Formula & Symmetry & Case & expt. & Theory & Calculated electronic band gap [eV] \\
\hline
tetragonal FeCo4 & #139 & -1% strain applied along the [100] axis & - & DFT (LDA) & 0.00 \\
monoclinic LiBiZr2O6 & #12 & - & - & HSE06@PBE & 3.91 \\
rhombohedral ordered In0.5Ga0.5P0.75As0.25 & #160 & (0001)-plane biaxial strain: -3% & - & RPBE & 0.00 \\
hexagonal ordered W0.5Mo0.5S2 & #187 & (0001)-plane biaxial strain: -1% & unstrained W0.5Mo0.5S2 (alloy, P63/mmc): band gap 1.4 eV (photoluminescence at ambient conditions) & DFT-HSE06 & 1.38 \\